GGA-PBEsol run on CaZnSi (C2/m, no. 12), lattice fixed to that of CaZnAl finished: electron-phonon mass enhancement parameter λ = 0.384, 300 K electron mean free path = 7.358 nm
GGA-PBEsol run on beryllium (P63/mmc, no. 194), [0001]–[11-20] shear strain: +1.8% finished: electron-phonon mass enhancement parameter λ = 0.176, 300 K electron mean free path = 57.56 nm; vs observed: unstrained Be (P63/mmc): electron–phonon coupling constant = 0.23 (by McMillan's formula, from measured Tc with mu* = 0.13)
r²SCAN run on SrAgGa (Imm2, no. 44) finished: electron-phonon mass enhancement parameter λ = 0.341, 300 K electron mean free path = 7.173 nm
r²SCAN run on Ca2PdAu (Amm2, no. 38) finished: electron-phonon mass enhancement parameter λ = 0.153, 300 K electron mean free path = 21.41 nm
GGA-PBEsol run on HfCu4Au (F-43m, no. 216), lattice fixed to that of HfNi4Au finished: electron-phonon mass enhancement parameter λ = 0.439, 300 K electron mean free path = 4.689 nm
r²SCAN run on α-titanium, +1.5% biaxial strain in (10-10), no Poisson relaxation finished: electron-phonon mass enhancement parameter λ = 0.557, 300 K electron mean free path = 2.785 nm; vs observed: unstrained Ti (P63/mmc): electron–phonon coupling constant = 0.38 (empirical, from tunnelling, Tc and specific heat)
r²SCAN run on TaRhCu4 (F-43m) finished: electron-phonon mass enhancement parameter λ = 0.117, 300 K electron mean free path = 17.79 nm
r²SCAN run on PtPd2Ga (Fmmm, no. 69) finished: electron-phonon mass enhancement parameter λ = 0.493, 300 K electron mean free path = 7.572 nm
r²SCAN run on orthorhombic ruthenium diboride, +0.5% (010) biaxial strain finished: electron-phonon mass enhancement parameter λ = 0.410, 300 K electron mean free path = 8.245 nm; vs observed: unstrained RuB2 (Pmmn): electron–phonon coupling constant = 0.37 (polycrystal, by McMillan's formula, McMillan formula)
r²SCAN run on PtAuCuZn (Pmmm, no. 47) finished: electron-phonon mass enhancement parameter λ = 0.164, 300 K electron mean free path = 29.77 nm
r²SCAN run on Hf3TaC4 (Cmmm, no. 65) finished: electron-phonon mass enhancement parameter λ = 0.384, 300 K electron mean free path = 10.91 nm
r²SCAN run on RuIr3 (Pmmm, no. 47) finished: electron-phonon mass enhancement parameter λ = 0.478, 300 K electron mean free path = 7.124 nm
r²SCAN run on face-centered cubic iridium, ε = +1.6% along [110], all other strain components zero finished: electron-phonon mass enhancement parameter λ = 0.453, 300 K electron mean free path = 7.904 nm; vs observed: unstrained Ir (fcc, Fm-3m): electron–phonon coupling constant = 0.35
GGA-PBEsol run on HfScB4 (P6/mmm), 2 + 2 superlattice (remark: doubtful) finished: electron-phonon mass enhancement parameter λ = 0.292
GGA-PBEsol run on ordered Zr0.5Ti0.5N (Pmmn, no. 59) finished: electron-phonon mass enhancement parameter λ = 0.785, 300 K electron mean free path = 4.000 nm
GGA-PBEsol run on Zr2AgIn (Cmmm, no. 65), lattice fixed to that of Zr2ZnIn finished: electron-phonon mass enhancement parameter λ = 0.631, 300 K electron mean free path = 3.719 nm
r²SCAN run on V3B4 (Immm, no. 71) finished: electron-phonon mass enhancement parameter λ = 0.280, 300 K electron mean free path = 9.809 nm
r²SCAN run on VAl (Cm, no. 8) finished: electron-phonon mass enhancement parameter λ = 0.732, 300 K electron mean free path = 1.888 nm
r²SCAN run on Sr2IrPdN2 (Pmmm, no. 47) finished: electron-phonon mass enhancement parameter λ = 0.095, 300 K electron mean free path = 33.03 nm
r²SCAN run on ordered W0.5Mo0.5 (C2/m, no. 12), lattice fixed to that of TaMo finished: electron-phonon mass enhancement parameter λ = 0.353, 300 K electron mean free path = 13.24 nm
GGA-PBEsol run on CuAl5 (P-1), on the lattice of AgAl5 finished: electron-phonon mass enhancement parameter λ = 0.568, 300 K electron mean free path = 10.38 nm
r²SCAN run on Ca2Ga3Zn (Cm, no. 8) finished: electron-phonon mass enhancement parameter λ = 0.364, 300 K electron mean free path = 8.409 nm
r²SCAN run on Pt2CuZn (Cmmm) finished: electron-phonon mass enhancement parameter λ = 0.162, 300 K electron mean free path = 25.17 nm
GGA-PBEsol run on Ti2C (Pnnm), on the lattice of Sc2C finished: electron-phonon mass enhancement parameter λ = 0.532, 300 K electron mean free path = 2.228 nm